{"formula": "face-centered cubic Rh", "case": "+1.2% axial strain in the [111] direction", "xc": "revTPSS", "volume [Å³ per atom]": 13.6, "measured": "unstrained Rh (Fm-3m): volume = 13.75 Å³/atom (diffraction)"}
{"formula": "MnSe", "sg": "P63/mmc", "xc": "SOGGA", "remark": "not the ground state", "volume [Å³ per atom]": 16.9, "measured": "MnSe (P63mc): volume = 24.70 Å³/atom (diffraction)"}
{"formula": "Zr2S3Se", "sg": "Fmm2", "case": "pressurized to 12 GPa", "xc": "HSE06+D3(BJ)", "volume [Å³ per atom]": 16.4}
{"formula": "ScWRu", "sg": "Imma", "case": "on the lattice of ScWFe", "xc": "DFT (PBEsol)", "mean distance to the nearest neighbour [Å]": 2.641, "mean distance from the Ru site to its 12 nearest neighbours [Å]": 2.766}
{"formula": "Ni2GeO4", "sg": "Fd-3m", "case": "-3% uniaxial strain along [110]", "xc": "DFT (r2SCAN)", "computed band gap [eV]": 2.00}
{"formula": "HfCdN2", "sg": "P3m1", "xc": "SCAN+rVV10", "volume [Å³ per atom]": 13.4}
{"formula": "Au5PS4Cl2", "sg": "Cm", "xc": "DFT (PBEsol)", "volume [Å³ per atom]": 22.1}
{"formula": "PtSnHfS6", "sg": "P3m1", "case": "at the lattice parameters of HfSnPtSe6", "xc": "evGW0@r2SCAN", "computed band gap [eV]": 1.61}
{"formula": "Ga3AuO6", "sg": "P-1", "xc": "hybrid DFT (HSE06)", "computed band gap [eV]": 3.22}
{"formula": "Cu2MnSn", "sg": "Fm-3m", "case": "spins tetrahedral", "xc": "hybrid DFT (HSE06)", "remark": "doubtful", "energy relative to the parallel start [meV per Mn atom]": 85.08}
{"formula": "GaPt2Fe", "sg": "I4/mmm", "xc": "DFT (r2SCAN)", "energy of formation [eV per atom]": -0.47}
{"formula": "MoWCoNi2Si4", "sg": "C2", "xc": "BEEF-vdW", "density of states within about 0.4 eV of the Fermi level [states/eV per atom]": 0.547}
{"formula": "Ag2KAsCl6", "sg": "R-3", "xc": "PET-MAD-S 1.6 (machine-learned potential)", "volume [Å³ per atom]": 28.8}
{"formula": "B2 FeRh", "sg": "Pm-3m", "case": "at the lattice parameters of RhGa", "xc": "DFT (r2SCAN)", "net moment [μB per atom]": 2.20, "measured": "unstrained FeRh (CsCl-type, Pm-3m): saturation moment per atom = 1.85 μB (polycrystal, 52.0 at.% Rh; high-temperature ferromagnetic phase, extrapolated to 0 K, magnetization)"}
{"formula": "CdI2-type SiS2", "case": "under +2.25% shear between [0001] and [11-20]", "xc": "r2SCAN+D3(BJ)", "remark": "doubtful", "hole mass (harmonic mean over directions) [m_e]": 0.552}
{"formula": "NiRhPt", "sg": "P3m1", "xc": "N12", "net moment [μB per atom]": 0.50}
{"formula": "Ge4SiC5", "sg": "Cm", "case": "+1.5% axial strain in the [010] direction", "xc": "MACE-MPA-0 (machine-learned potential)", "volume [Å³ per atom]": 12.2}
{"formula": "Mo2As3", "sg": "C2/m", "case": "-2% axial strain in the [001] direction", "xc": "DFT (r2SCAN)", "density of states within about 0.2 eV of the Fermi level [states/eV per atom]": 0.375, "energy relative to the unstrained cell [meV/atom]": 3.850, "uniaxial stress, positive in tension [GPa]": -3.527}
{"formula": "AuK2Cs3Sb2", "sg": "R-3m", "xc": "DFT (PBEsol)", "remark": "doubtful", "hole mass (harmonic mean over directions) [m_e]": 0.915}
{"formula": "Al3BN4", "sg": "Imm2", "xc": "DFT (r2SCAN)", "volume [Å³ per atom]": 9.4}
{"formula": "Ga4Mn3", "sg": "Immm", "xc": "DFT (r2SCAN)", "energy of formation [eV per atom]": -0.10}
{"formula": "TiCo2Mo", "sg": "I4/mmm", "xc": "DFT (r2SCAN)", "remark": "doubtful: it includes the strain energy of another functional's geometry", "energy of formation [eV per atom]": 0.03}
{"formula": "Na2AlCoO4", "sg": "P2/m", "xc": "DFT (r2SCAN)", "hole mass (harmonic mean over directions) [m_e]": 3.773}
{"formula": "Ga2In2STe5", "sg": "Cm", "case": "+4.5% isotropic strain within the (100) plane", "xc": "DFT-LDA", "computed band gap [eV]": 0.00}
{"formula": "Hg2Cd2Se3S", "sg": "Pm", "case": "at the lattice parameters of Mg2Hg2Se3S", "xc": "DFT (r2SCAN)", "computed band gap [eV]": 0.30}
{"formula": "Al3Co2RhHf3", "sg": "P-62m", "xc": "MACE-MPA-0 (machine-learned potential)", "remark": "without LO-TO splitting", "top optical phonon [cm⁻¹]": 330}
{"formula": "Mo3VB4", "sg": "Pm", "xc": "PET-OMAD-S (machine-learned potential)", "volume [Å³ per atom]": 9.9}
{"formula": "Ag2ClI", "sg": "P3m1", "xc": "hybrid DFT (HSE06)", "computed band gap [eV]": 1.66}
{"formula": "HfZrSe10", "sg": "Amm2", "case": "-1.2% biaxial strain in the (001) plane", "xc": "r2SCAN+D3(BJ)", "lattice constant a [Å]": 12.19, "lattice constant b [Å]": 3.648, "lattice constant c [Å]": 13.81, "density [g/cm³]": 5.730, "mean distance to the nearest neighbour [Å]": 2.535, "shortest distance from Hf to its first shell of neighbours [Å]": 2.704}
{"formula": "Re4W2Ti", "sg": "I4mm", "xc": "DFT (PBEsol)", "volume [Å³ per atom]": 15.0}
{"formula": "Ga2InRh2La3", "sg": "Amm2", "xc": "DFT (PBEsol)", "volume [Å³ per atom]": 23.4}
{"formula": "β-cristobalite SiO2", "sg": "I-42d", "case": "-1.2% isotropic strain within the (100) plane", "xc": "DFT-LDA", "hole mass (harmonic mean over directions) [m_e]": 4.956, "energy relative to the unstrained cell [meV/atom]": 1.248, "mean in-plane stress, positive in tension [GPa]": -1.350}